Calculated properties

Task: estimate the GGA-PBEsol result for kesterite-type Cu2ZnGeSe4.
Answer: volume 22 A^3/atom
Experiment gives Cu2ZnGeSe4 (I-42m) a volume of 21.73 Å³/atom (diffraction).